Computed values

Co-Ir-Ni compound Co6IrNi (P-6m2) by DFT-LDA -> net moment 1.3 μB per atom
BiMnAl2O6 (bismuth manganese aluminum oxide) (R3) by r2SCAN meta-GGA -> net moment 0.4 μB per atom
Fe2MnO5 (iron manganese oxide) (Cmcm) by PBE+U -> net moment 1.6 μB per atom
L12 Fe3Ni by DFT (PBEsol) (remark: doubtful) -> net moment 1.9 μB per atom
Mn-Co-Ni-Al compound MnCoNi4Al4 (P4mm), +1% biaxial strain parallel to (001) by DFT-LDA -> net moment 0.4 μB per atom
spinel zinc thiochromite (Fd-3m), uniaxial strain ε = -1.5% along [001] by WC -> net moment 0.9 μB per atom [measured: unstrained ZnCr2S4 (Fd-3m): saturation moment per atom = 0.8571 μB (single crystal, in a saturating field, 1.5 K, pulsed-field magnetisation)]
K4NaCrO4 (potassium sodium chromium oxide) (Pmmn) by PBE+U -> net moment 0.3 μB per atom
Pb2FeV2O8 (lead iron vanadium oxide) (P2_1/m) by PBE+U -> net moment 0.0 μB per atom
Mn3SnN (R-3m) by WC -> net moment 0.0 μB per atom [measured: Mn3SnN (perovskite, Pm-3m): saturation moment per atom = 0.396 μB (ferromagnetic, per Mn atom)]
fcc nickel by DFT-LDA -> net moment 0.6 μB per atom [measured: saturation moment per atom = 0.6 μB (bulk)]
VS2 (vanadium disulfide), sheet, keeping the VSe2 lattice by WC (remark: doubtful) -> net moment 0.1 μB per atom
Cr5Mn5Ni2O16 (chromium manganese nickel oxide) (Cm) by r2SCAN meta-GGA -> net moment 1.5 μB per atom
Mn-Fe-Pd-Ni compound MnFe2PdNi2 (Cm), -1.2% biaxial strain parallel to (001) by DFT (PBEsol) -> net moment 1.7 μB per atom
MnWSb2 (manganese tungsten antimonide) (P-3m1), under an applied pressure of 4.5 GPa by DFT (PBE) -> net moment 0.8 μB per atom
spinel cadmium chromium sulfide by DFT-LDA -> net moment 0.9 μB per atom [measured: saturation moment per atom = 0.8571 μB]
ordered MnZr0.5Ti0.5O3 (R3), +0.75% biaxial strain parallel to (0001) by DFT-LDA -> net moment 0.0 μB per atom
Ba2TiMnO6 (barium titanium manganese oxide) (P4/mmm) by DFT (PBEsol) (remark: not the ground state) -> net moment 0.3 μB per atom
VO2(B) (C2/m), -2% uniaxial strain along [100] by vdW-DF-cx -> net moment 0.3 μB per atom
CrTaO4 (chromium tantalate) (I4_1md) by vdW-DF-C09 -> net moment 0.5 μB per atom
BaY2Cr2O7 (barium yttrium chromium oxide) (C2/m) by r2SCAN meta-GGA -> net moment 0.0 μB per atom
Ru2Ge3 (ruthenium germanide) (I4/mmm) by DFT-LDA -> net moment 0.1 μB per atom
ZnNiO2 (R-3m), on the lattice of CdNiO2 by DFT-LDA -> net moment 0.5 μB per atom
double perovskite barium nickel tungstate by r2SCAN meta-GGA -> net moment 0.2 μB per atom
VTaO4 (P-4m2) by optB86b-vdW+U -> net moment 0.3 μB per atom